DFT results

* cobalt(IV) oxide (No. 227): r2SCAN+U atomic volume 10.2 Å³/atom [expt.: CoO2 (Cm): volume = 10.12 Å³/atom (diffraction)]